First-principles data

* Ga$_4$NPAs$_2$ [C2]: SOGGA11 average volume per atom 18.8 Å^3/atom
* WRu$_2$Zn [Fm-3m]: AM05 average volume per atom 13.7 Å^3/atom
* Sc$_5$Sb$_4$Te [I4/m]: WC average volume per atom 24.6 Å^3/atom
* FePd2Pt5 [I4/mmm], at 1.5 GPa: DFT (PBEsol) average volume per atom 14.4 Å^3/atom
* MnPt$_2$ [C2/m]: optPBE-vdW average volume per atom 15.2 Å^3/atom
* TiPd$_3$ [Pmmn]: DFT (r2SCAN) average volume per atom 14.9 Å^3/atom; vs experimental value: TiPd3 (Pm-3m): volume 13.94 Å³/atom (diffraction)
* MgGa2O4 [Cmce]: DFT (r2SCAN) average volume per atom 10.9 Å^3/atom
* Mn$_4$Co$_8$SnPb$_3$ [Pm-3m], uniaxial [001] strain of -0.8%: MACE-MPA-0 (machine-learned potential) average volume per atom 14.2 Å^3/atom